Simulation summary

With GGA-PBEsol, we obtain for NbTi4C4 (I4/m, No. 87) (remark: without LO-TO splitting) a highest optical phonon frequency at Γ of 673 cm-1.
Calculations on V3Ta2 (Fmmm, No. 69) with HSE12s (remark: without LO-TO splitting) yield a highest optical phonon frequency at Γ of 289 cm-1.
Calculations on InAgGeO4 (I-4, No. 82) with r²SCAN (remark: without LO-TO splitting) yield a highest optical phonon frequency at Γ of 794 cm-1.
With GGA-PBEsol, we obtain for ZnHg2 (P-3m1, No. 164) (remark: without LO-TO splitting) a highest optical phonon frequency at Γ of 157 cm-1.
With r2SCAN+D3(BJ), we obtain for iodine monobromide (P21/c, No. 14) (cell parameters taken from ICl) (remark: without LO-TO splitting) a highest optical phonon frequency at Γ of 227 cm-1.
Calculations on Z-phase TaCrN (P4/nmm) (-0.75% biaxial strain in the (001) plane) with HSE06 (remark: without LO-TO splitting) yield a highest optical phonon frequency at Γ of 635 cm-1.
Calculations on ZnRh2Sr (R-3m, No. 166) with vdW-DF-cx (remark: without LO-TO splitting) yield a highest optical phonon frequency at Γ of 230 cm-1.
Calculations on silicon carbide (Cmmm, No. 65) (at 6 GPa) with rev-vdW-DF2 (remark: doubtful: the k-mesh, or the interpolation on it, may be too coarse; without LO-TO splitting) yield a highest optical phonon frequency at Γ of 1439 cm-1. Experiment gives SiC (3-layer polytype, F-43m) at ambient pressure a highest zone-centre phonon of 795 cm⁻¹ (Raman).